Calculated properties

crystal  space group  case  method  remark  result  experiment
TaLiS2  P63/mmc  -  PET-OMat-S (machine-learned potential)  -  volume 18.8 Å3/atom  -
cubic perovskite PbTiO$_{3}$  -  -  LAK  -  formation energy -2.65 eV per atom  PbTiO3 (macedonite, P4mm): formation enthalpy = -1198.7 kJ/mol (298.15 K)
BaSrZr$_{2}$O$_{6}$  P4/mmm  under biaxial strain of +1.5% in the (001) plane, other dimensions fixed  PBEsol  -  ⟨d$_{NN}$⟩ 2.261 angstrom; minimum distance from Sr to its nearest neighbors 2.926 angstrom; maximum first-shell Sr–neighbour separation r$_{max}$ 2.984 angstrom  -
3C-SiC  F-43m  +3% uniaxial strain along [110], other dimensions held  GLLB-SC  -  m$_{e}$* 0.31 m_0  unstrained SiC (zincblende, F-43m): electron mass = 0.31 m_e
BaMoO3  C2/m  on the lattice of BaBiO3  PBEsol  doubtful  highest spin moment of any atom 1.460 μ_B  -
fcc Co  -  -  r2SCAN  -  DOS within ~0.2 eV of E$_{F}$ 0.648 states/eV per atom; mean carrier speed at the Fermi energy 5.377 10⁵ m/s; spin polarisation of the electronic states near the Fermi level -61.18 %; isotropic shear modulus μ (Hill approximation) 108.7 GPa; VRH-averaged elastic modulus E 278.5 GPa; C$_{11}$ 287.9 GPa  Young's modulus = 199.7 GPa (β (fcc), 298 K), C11 = 225 GPa (298 K); Co (P63/mmc): shear modulus = 75 GPa
Li$_{3}$SeS$_{2}$  P4/mmm  P = 20 GPa  revPBE+D3(BJ)  -  DOS within ~0.2 eV of E$_{F}$ 0.232 states/eV per atom  -
Hf$_{3}$Co$_{3}$GeSi$_{2}$  P$\bar{6}$  -  MACE-MPA-0 (machine-learned potential)  -  bulk elastic modulus 188 GPa  -
TbN  Fm-3m  -1.6% uniaxial strain along [111]  PET-OMat-S (machine-learned potential)  -  volume 15.0 Å3/atom  unstrained TbN (Fm-3m): volume = 15.01 Å³/atom (diffraction)
Mg$_{2}$SiGeO$_{6}$  Cm  -  vdW-DF-cx  doubtful: it includes the strain energy of another functional's geometry  formation energy -2.44 eV per atom  -
VZrCN  R3m  -  PET-OMAD-S (machine-learned potential)  -  formation energy -1.10 eV per atom  -
RuSi  F-43m  -  PET-OMAD-S (machine-learned potential)  -  volume 18.1 Å3/atom  -
La$_{2}$FeTiS$_{6}$  Fm$\bar{3}$m  P = 4.5 GPa  r2SCAN  -  volume 18.8 Å3/atom  -
V2O5  I4/mmm  on the lattice of Ta2O5  PBEsol  -  DOS within ~0.2 eV of E$_{F}$ 0.403 states/eV per atom  -
Cu$_{2}$FeSnS$_{4}$  Fmm2  (001) biaxial strain, ε = +3%  SevenNet-l3i5 (machine-learned potential)  -  volume 20.3 Å3/atom  unstrained Cu2FeSnS4 (P-42m): volume = 19.84 Å³/atom (diffraction)
AlTaO$_{4}$  I4$_{1}$md  -  CHGNet 0.3.0 (machine-learned potential)  -  E − E(C2/m) 31.11 meV atom⁻¹  -
TaNb2N3  Pmn21  -  r2SCAN  -  DOS within ~0.4 eV of E$_{F}$ 0.079 states/eV per atom  -
In$_{2}$Ga$_{2}$SSe$_{3}$  P3m1  (0001) biaxial strain, ε = -1.2%  HSE06@PBE  -  theoretical band gap E$_{g}$ 1.48 eV  -
W2MoN3  Imm2  -  SevenNet-0 (machine-learned potential)  -  isotropic shear modulus μ (Hill approximation) 97.39 GPa; VRH-averaged elastic modulus E 267.7 GPa; VRH Poisson's ratio 0.374; longitudinal wave velocity of the polycrystalline aggregate 6.000 km/s; isotropic aggregate V$_{S}$ 2.689 km/s; elastic-constant Debye temperature T$_{D}$ 413.8 K  -
Ge$_{4}$SSe$_{2}$Te  Cm  -  MACE-MPA-0 (machine-learned potential)  doubtful: it includes the strain energy of another functional's geometry  formation energy -0.17 eV per atom  -
Sr2HfLaO6  Fm-3m  -  PW91  -  DOS within ~0.2 eV of E$_{F}$ 0.706 states/eV per atom  -
HfZr$_{3}$Se$_{8}$  P$\bar{4}$3m  -  GLLB-SC  -  theoretical minimum vertical band gap 1.391 eV  -
CoCl$_{2}$  -  atomically thin sheet, biaxially strained in plane by +3.6%  MACE-MPA-0 (machine-learned potential)  without LO-TO splitting  highest phonon wavenumber at q = 0 (without LO–TO splitting) 219 1/cm  -
Li$_{2}$LuInO$_{4}$  I$\bar{4}$m2  -  r2SCAN  -  volume 11.3 Å3/atom  -